Within PBEsol, Ta2NbN3 (Ima2) is found to have a minimum optical phonon frequency ω_min at the Γ point (imaginary modes negative) of 151.3 cm-1, an electron-phonon coupling parameter of 0.119 and an electron mean free path λ (300 K) of 31.09 nm.
Within HSE06, MgBa₂Se₂I₂ (I4/mmm, #139) (with the lattice vectors of Ba₂MgS₂I₂) is found to have a computed lowest direct bandgap of 3.011 eV.
Mg₂SrP₂ (I4/mmm, #139) was studied in PBEsol, where its volume equals 22.0 Å3/atom.
Within PBEsol, Hf4AgGa (I422) is found to have a room-temperature resistivity of 107.7 uOhm cm.
Within HSE06+D3(BJ), Bi₂BaO₄ (C2/m, #12) (ε_biax = -1.2% in the (100) plane) is found to have a volume of 17.9 Å3/atom.
Within r2SCAN, rock salt BaO (ε_biax = -1.2% in the (001) plane) is found to have an ε(0) of 77.8. Measurements on unstrained BaO (Fm-3m) find a static permittivity of 34 (298 K).
Within MACE-MPA-0 (machine-learned potential), CaAg2Se2 (P-3m1) is found to have a minimum optical phonon frequency ω_min at the Γ point (imaginary modes negative) of 58.61 cm-1.
ZnSr₂Si₃ (Cm, #8) was studied in HSE03, where its N(E) within ~0.2 eV of E_F equals 0.189 states/eV per atom.
Within PBEsol, Ag₃Rb₂FrSb₂ (R-3m, #166) is found to have a volume of 33.5 Å3/atom.
L12 Fe3Pt (Pm-3m) (+2.4% biaxial strain in the (110) plane) was studied in LDA, where its magnetic moment per atom equals 2.07 μ_B/atom. In experiments on unstrained Fe3Pt (Cu3Au (L1_2) type, ordered, Pm-3m), the saturation moment per atom is 2.2 μB (extrapolated to 0 K, magnetization).
Within PBEsol, RuNb₂ (I4/mmm, #139) (remark: without LO-TO splitting) is found to have a maximum zone-center phonon frequency (no LO-TO splitting) of 255 cm-1.
CsCl-type PdMn (ε_biax = -1.2% in the (001) plane) was studied in PBEsol+DMFT (remark: not the ground state), where its computed band gap equals 0.00 eV. When unstrained PdMn (P4/mmm) is measured, the band gap is 0 eV (metallic, no gap).
Within r2SCAN+rVV10, Sn2O3 (R-3) is found to have a minimum optical phonon frequency ω_min at the Γ point (imaginary modes negative) of 117.0 cm-1.
Ba2WO5 (Pnma) (+3% uniaxial strain along [001], other dimensions held) was studied in PBEsol, where its computed band gap equals 2.84 eV. When unstrained Ba2WO5 (Pnma) is measured, the band gap is 3.9 eV (powder, UV-vis diffuse reflectance).
Within PET-OMat-S (machine-learned potential), PbOsBe (I4mm, #107) is found to have an elastic stiffness c44 of 58.88 GPa, a Hill-averaged Poisson ratio of 0.234, an aggregate compressional wave velocity V_P of 3.766 km/s, a S-wave velocity of the polycrystalline material of 2.220 km/s and a Debye temperature derived from elastic moduli of 289.1 K.
ZnPt₂Ir (P4/mmm, #123) was studied in SCAN, where its N(E) within ~0.2 eV of E_F equals 0.661 states/eV per atom and its mean Fermi speed equals 5.021 10⁵ m/s.
Within HSE06, CdCu₂SiSeTe₃ (Cm, #8) is found to have a minimum optical phonon frequency ω_min at the Γ point (imaginary modes negative) of 45.60 cm-1.
Within HSE06, Pt₂Si (I4/mmm, #139) (uniaxial strain ∥ [001]: +2%) is found to have a N(E) within ~0.2 eV of E_F of 0.200 states/eV per atom, a mean Fermi speed of 13.05 10⁵ m/s, an energy difference ΔE with respect to the unstrained lattice of 3.329 meV/atom and a uniaxial normal stress (compression negative) of 3.622 GPa.
Within PET-MAD-S 1.6 (machine-learned potential), Al₄Ga₃P₆As (R3m, #160) is found to have a B_0 of 77 GPa.
Within GFN1-xTB (tight binding), SiC (Imm2) (at 2 GPa) is found to have a volume of 12.0 Å3/atom. Experiment gives SiC (24-layer polytype, R3m) at ambient pressure a volume of 10.37 Å³/atom (diffraction).
TaTiSb (I4/mmm, #139) was studied in HSE03, where its B_0 equals 141 GPa.
Sn₄AuPt (P4/mmm, #123) was studied in r2SCAN, where its c-axis resistivity–mean free path product equals 10.72 10⁻¹⁶ Ω m².
CdHgC₄N₄S₄ (I-4, #82) (uniaxial strain ∥ [100]: -1.5%) was studied in SCAN0, where its computed band gap equals 4.48 eV. In experiments on unstrained CdHgC4N4S4 (I-4), the band gap is 3.27 eV.
MoNb₃Hf₂ (Cmmm, #65) was studied in LDA (remark: doubtful: it includes the strain energy of another functional's geometry), where its energy relative to the composition-weighted average of Hf₅Mo and Nb₅Mo in their Cmmm forms equals 44.10 meV/atom.
AlRh₇ (Fm-3m, #225) was studied in OFR2, where its formation energy from the elements equals -0.26 eV atom⁻¹.
chalcopyrite CuAlS2 (I-42d) was studied in LDA, where its volume equals 17.6 Å3/atom. In the lab, it shows a volume of 18.57 Å³/atom (diffraction).
Within PET-MAD-S 1.6 (machine-learned potential), CsRhS2 (R-3m) is found to have a minimum optical phonon frequency ω_min at the Γ point (imaginary modes negative) of 65.96 cm-1, a directionally averaged lattice thermal conductivity κ_L at 300 K of 5.832 W/mK, a 300 K lattice thermal conductivity (LTC) transverse to the c axis of 7.627 W/mK, a κ_ph ∥ c at 300 K of 2.241 W/mK and an average κ_L at 300 K (isotopically pure) of 5.848 W/mK.
Within PBEsol, GaAlCu₂STe₃ (P1, #1) (remark: doubtful) is found to have a CBM effective mass of 0.23 mₑ.
GePb₈C (R3m, #160) was studied in r2SCAN, where its formation energy from the elements equals 0.57 eV atom⁻¹.
Within TPSSh, PbCl2-type SnCl₂ is found to have a computed band gap of 3.84 eV. Experimentally, it has a band gap of 3.9 eV.
AlGaIn₂As₄ (Pm, #6) was studied in r2SCAN, where its volume equals 25.6 Å3/atom.
Within r2SCAN+rVV10+SOC, AlInPAs (P3m1, #156) is found to have a computed band gap of 1.27 eV.